Crystal  Space group  Functional  Atomic volume [Å³ per atom]  observed
hexagonal CoLuP  #187  PBE  16.2  -
HfS  P63/mmc  r²SCAN  17.4  -
orthorhombic PdCa2  #62  r²SCAN  27.1  -
trigonal Be2CaGe2  #164  r²SCAN  18.0  Be2CaGe2 (P4/nmm): volume = 16.03 Å³/atom (diffraction)
RuOs3Si4  R3  r²SCAN  13.3  -
LiCa2YO4  Fmm2  r²SCAN  13.2  -
tetragonal PdBeS2  #115  r²SCAN  16.6  -
hexagonal BeYB  #187  r²SCAN  14.2  -
LuAlCO  P3m1  r²SCAN  12.7  -
orthorhombic ZnCu2SiTe4  #31  r²SCAN  26.6  -
cubic InLa3SrSe3  #221  r2SCAN+rVV10  30.6  -
hexagonal AlCuLi  #194  r²SCAN  13.6  -
tetragonal Be3PdY  #107  PBEsol  13.9  -
WBe2  Fd-3m  r²SCAN  10.4  -
orthorhombic tantalum oxyphosphate (TaO(PO4))  #40  r²SCAN  11.8  TaO(PO4) (P21/c): volume = 14.08 Å³/atom (diffraction)
tetragonal PbNaOCl  #129  r2SCAN+rVV10  25.8  -
orthorhombic Au2La  #74  r2SCAN+rVV10  23.5  -
monoclinic lithium hafnate (Li2HfO3)  #15  r²SCAN  9.9  -
rhombohedral mercury indium sulfide (HgIn2S4)  #160  r2SCAN+rVV10  24.6  HgIn2S4 (Fd-3m): volume = 22.57 Å³/atom (diffraction)
tetragonal SnIn2La  #123  r²SCAN  27.4  -
rhombohedral RhInS2  #160  PBE  20.0  -
orthorhombic TiRb2P2  #72  r²SCAN  32.0  -
RbPb(CO3)F  P-6m2  r²SCAN  17.2  -
ThMgAsN  P4/nmm  HSE06  20.0  -